First-principles data

* ordered PtGe₀.₅Sn₀.₅ (space group Pmmn, No. 59): MS-B86bl electronic DOS in a window of about ±0.2 eV centered on the Fermi energy 0.362 states/eV per atom
* LN-type zinc tin trioxide, Pd at the Sn position (PdSn), 1/8 substitution: r²SCAN unit-cell parameter a 5.258 Å, c-axis length 13.96 Å, ⟨d_NN⟩ (dopant site, 6-fold coordination) 2.028 Å, relative change in mean atomic volume -0.860 %
* Ag₃TeSe₄ (space group Pmn2₁, No. 31): HSE06 calculated bandgap 0.00 eV
* (110)-oriented half-Heusler GdPdBi surface, 11.8 Å thick layer: PBEsol total magnetic moment per atom 2.33 μB/atom
* NbCr₂Se₅S (space group Cm, No. 8): HSE06 maximum site-projected spin moment 3.081 μB
* rock-salt scandium monoselenide (space group Fm3̄m, No. 225), Re at the Sc position (ReSc), 6.25% Re doping: PBEsol electronic DOS in a window of about ±0.4 eV centered on the Fermi energy 0.558 states/eV per atom
* InGa₂Te₄ (space group I4̄, No. 82), neutral Ga monovacancy (VGa), 35-atom simulation cell, with respect to the elemental phases: PET-OMAD-S (machine-learned potential) defect formation energy -1.36 eV
* BaMgAg (space group I4/mmm, No. 139), neutral Mg monovacancy (VMg), 30-atom host supercell: PBEsol electronic DOS in a window of about ±0.4 eV centered on the Fermi energy 0.761 states/eV per atom
* alpha-trisilicon tetranitride: r2SCAN+rVV10 calculated largest spacing between adjacent energy levels near the Fermi level 5.303 eV, calculated energy of the lowest unoccupied state relative to the highest occupied state 5.303 eV; vs observed: optical gap 5.6 eV (powder, diffuse reflectance edge)
* GaFeN₂ (space group P4̄m2, No. 115): PBEsol+SOC electronic DOS in a window of about ±0.4 eV centered on the Fermi energy 0.662 states/eV per atom
* Ba₃Mg₄Au₄ (space group Immm, No. 71), neutral Au monovacancy (VAu) (next to 3 Ba and 6 Mg), 33-atom simulation cell, with respect to the elemental phases: r2SCAN+SOC (remark: doubtful: it includes the strain energy of another functional's geometry) defect formation energy 2.17 eV
* Hf₃Zr₂S₄Se₆ (space group Cm, No. 8), sheet, N = 2 layers: r2SCAN+D3(BJ) cleavage energy 0.36 J m⁻²
* Mg₅ZnGe₃O₁₂ (space group P1, No. 1): r²SCAN heat of formation -2.38 eV atom⁻¹
* Sr₃Pd₃Si (space group P1̄, No. 2), neutral Pd monovacancy (VPd) (next to 2 Pd), 28-atom host supercell: r²SCAN mean outward relaxation of the nearest neighbours around the defect 0.078 Å, maximum displacement of a host atom from its unrelaxed position 0.164 Å
* MgCd2Hg2Te5 (space group Imm2), (010) surface, 4.6 Å film: PBEsol conduction band minimum below the vacuum level 3.69 eV
* AgCuAsO₄ (space group I4̄, No. 82): HSE06 (remark: doubtful: it relaxed to a cell whose proportions differ from the given one's by over 8%) calculated bandgap 2.75 eV
* TaPtAl (space group F-43m): EAM (force field) C11 57.04 GPa, C12 98.28 GPa, C44 -52.91 GPa
* NaCl-type gallium monotelluride, Sb at the Ga position (SbGa), 1/16 substitution: r2SCAN+SOC electronic DOS in a window of about ±0.4 eV centered on the Fermi energy 0.388 states/eV per atom
* Na9Ta2VTe12 (space group P3m1): r2SCAN+D3(BJ)-ATM hole eff. mass (directional harmonic avg.) 0.425 m_0
* Co4Hf2Si3Ge (space group Amm2): HSE06 electronic DOS in a window of about ±0.4 eV centered on the Fermi energy 0.297 states/eV per atom, energy of mixing ΔE_mix (reference states: Co₂HfSi₂ and Co₂HfGe₂, both in space group I4/mmm) 0.931 meV/atom
* NiSnF₆ (space group R3̄, No. 148), In at the Sn position (InSn), 1/4 substitution: PBEsol net spin magnetization integrated over the cell 9 μB, maximum site-projected spin moment 1.831 μB
* Na2Mn3Cl8 (space group R-3m), I substituting for Cl (3-fold site), 1 in 16: TASK net spin magnetization integrated over the cell 30 μB, maximum site-projected spin moment 4.639 μB
* Ag₄Zn₃ (space group Cmmm, No. 65), neutral Ag monovacancy (VAg) (15-fold site), 28-atom host supercell: HSE06 electronic DOS in a window of about ±0.4 eV centered on the Fermi energy 0.282 states/eV per atom
* Ga₂Al₂TeSe₃ (space group P3m1, No. 156), neutral Al monovacancy (VAl) (site 2 of 4), 48-atom simulation cell, with respect to the elemental phases: HSE06+D3(BJ) (remark: doubtful: it includes the strain energy of another functional's geometry) defect formation energy 3.52 eV